Q: What does GGA-PBE give for MgZnO2 (No. 8)?
A: The volume is 12 Å³/atom.

Q: What does GGA-PBEsol give for full-Heusler Ni2MnSn (-1.5% biaxial strain in the (111) plane)?
A: The volume is 13 Å³/atom.
Experiment gives unstrained Ni2MnSn (Fm-3m) a volume of 13.91 Å³/atom (diffraction).

Q: What does GGA-PBE give for tetragonal BaNi2As2 (at 1.5 GPa)?
A: The volume is 20 Å³/atom.

Q: What does GGA-PBE give for half-Heusler NiMnSb (at 20 GPa)?
A: The volume is 15 Å³/atom.
Measurements on NiMnSb (F-43m) at ambient pressure find a volume of 17.16 Å³/atom (diffraction).

Task: estimate the PET-MAD-S 1.6 (machine-learned potential) result for ZrSiS (No. 129) (+1.6% uniaxial strain along [100]).
Answer: volume 17 Å³/atom
In experiments on unstrained ZrSiS (P4/nmm), the volume is 16.95 Å³/atom (diffraction).

Task: estimate the GGA-PBE result for BaSr2Ti3O9 (No. 164) (+1% biaxial strain in the (0001) plane).
Answer: volume 13 Å³/atom

Q: What does r²SCAN give for NaAsF4 (No. 166)?
A: The volume is 12 Å³/atom.

Q: What does MEAM (force field) give for L10 PtFe (No. 123) (-3% biaxial strain in the (110) plane) (remark: not the ground state)?
A: The volume is 13 Å³/atom.
In the lab, unstrained PtFe (P4/mmm) shows a volume of 13.80 Å³/atom (diffraction).